Simulation summary

compound & symmetry & system & theory & remark & average electron effective mass [mₑ] & measured \\
\hline
ordered Cd0.5Zn0.5S & P-4m2 & uniaxial strain ∥ [110]: -1% & PBE & - & 0.16 & - \\
Suzuki phase Li6MgF8 & - & biaxially strained by -1% in the (110) plane & PBEsol+D3 & - & 0.73 & - \\
BaSr2Ti2SnO9 & P3m1 & +3% biaxial strain in the (11-20) plane & PBE & doubtful & 1.42 & - \\
BaPbN2C2S2Cl2 & Pm & - & WC & - & 0.81 & - \\
wurtzite MgTe & - & uniaxial strain ∥ [1-100]: +1% & r2SCAN+rVV10 & - & 0.19 & - \\
ordered Cd0.5Zn0.5Se & P3m1 & P = 6 GPa & PBE+D3+SOC & - & 0.11 & - \\
PbBi2TiO6 & R32 & P = 6 GPa & mBJ & doubtful & 6.29 & - \\
TiWO5 & I4mm & - & PBE & doubtful & 0.38 & - \\
ordered AlP0.875As0.125 & Pmm2 & uniaxial strain ∥ [010]: +2% & PBEsol & - & 0.33 & - \\
ordered W0.5Mo0.5S1.25Se0.75 & - & sheet & MS2 & - & 0.40 & - \\
ordered Sn0.375Si0.625 & C2/c & - & PBE & doubtful & 0.15 & - \\
Ga2AlN3 & Imm2 & - & LAK & - & 0.25 & - \\
ZnPb3O4 & P4mm & uniaxial strain ∥ [100]: -0.5% & PBE+D3(BJ) & - & 0.45 & - \\
ordered GaP0.5As0.25Sb0.25 & Pmm2 & - & PBEsol & - & 0.06 & - \\
HfSiO4 & F-43m & biaxially strained by +1% in the (111) plane & LDA & - & 0.65 & - \\
Na3AsS4 & P-42_1c & - & PBEsol & - & 0.62 & - \\
h-BN & P63/mmc & -0.8% uniaxial strain along [1-100] & SCAN & - & 0.53 & - \\
RbBe2BO3F2 & R32 & uniaxial strain ∥ [0001]: -2% & mBJ & - & 0.65 & - \\
ordered W0.75Mo0.25Se2 & P-6m2 & uniaxial [11-20] strain of +3%, laterally clamped & GFN1-xTB (tight binding) & - & 0.99 & - \\
antifluorite Li2Te & Fm-3m & at 0.5 GPa & r2SCAN+D3(BJ) & - & 0.34 & - \\
Ag2S & Pn-3m & - & LDA & - & 0.37 & Ag2S (P21/c): electron mass 0.45 m_e \\
YAlN2 & P3m1 & - & LDA & - & 0.25 & - \\
ordered Ga0.5Al0.5Sb & R3m & - & GLLB-SC & - & 0.05 & - \\
CdHgZn3S5 & R3m & - & PBEsol & - & 0.11 & - \\
ordered TlMg0.5Zn0.5H3 & Fm-3m & biaxially strained by +2.4% in the (110) plane & mBJ & - & 0.31 & - \\
TiSiN2O & Cm & - & mBJ & - & 2.35 & - \\
InScZnO4 & R3m & cell parameters taken from InGaZnO4 & r2SCAN+rVV10 & - & 0.30 & - \\
tetragonal chalcocite (Cu2S) & - & uniaxial strain ∥ [110]: -1% & LDA & - & 0.25 & - \\
ScCdInO4 & R3m & - & PBEsol & - & 0.27 & - \\
Hf3Zr3N4O6 & Cm & +1.5% shear strain between [001] and [100] & PBE & - & 1.06 & - \\
MgNa2SnSe4 & C2/m & - & PBEsol & doubtful: the gap is so narrow that the bands may be inverted & 0.09 & - \\
KBaPbNbO6 & F-43m & - & LDA & - & 0.29 & - \\